When SrPdCu2 (R-3m, no. 166) (lattice parameters set to SrAgCu2 values) is calculated with r2SCAN meta-GGA, the mean Fermi velocity is 6.834 10⁵ m/s, the Drude plasma energy (mean over directions) is 5.599 eV, the Drude plasma energy (in the basal plane) is 6.343 eV, the Drude plasma energy (along c) is 3.684 eV, the resistivity times mean free path, ρλ (mean over directions) is 13.00 10⁻¹⁶ Ω m² and the resistivity times mean free path, ρλ (in the basal plane) is 10.26 10⁻¹⁶ Ω m².

We ran r2SCAN meta-GGA on InGa3N3As (Cm, no. 8) and found that its lattice constant a is 11.29 Å, its lattice constant b is 3.463 Å, its lattice constant c is 6.104 Å, its density is 6.229 g/cm³, its mean distance to the nearest neighbour is 2.035 Å and its β of the conventional cell is 99.85 °.

When BaAgAuF6 (C2) (+6.75% shear strain between [001] and [010]) is calculated with SevenNet-l3i5 (machine-learned potential) (remark: without LO-TO splitting), the highest zone-center phonon is 531 cm-1.

When SbAs3O2S4 (Cm, no. 8) is calculated with r2SCAN+D3(BJ), the highest zone-centre vibration of the computed cell is 779.3 cm⁻¹.

Measurements on unstrained YBaCuFeO5 (alloy, P4/mmm) find a highest zone-centre phonon of 675 cm⁻¹ (300 K, Raman). We ran r2SCAN meta-GGA on YBaCuFeO5 (P4mm, no. 99) (uniaxial [001] strain of +1%) (remark: not the ground state; without LO-TO splitting) and found that its highest zone-center phonon is 628 cm-1.

When sodium aluminate (I-42d, no. 122) is calculated with HISS, the volume is 12.1 Å³/atom.

We ran HSE06 hybrid DFT on Al3BN2Sb2 (P3m1, no. 156) and found that its formation energy is -0.31 eV/atom.

When W2TiSi2C5 (R3m, no. 160) is calculated with DFT (PBEsol) (remark: without LO-TO splitting), the highest zone-center phonon is 766 cm-1.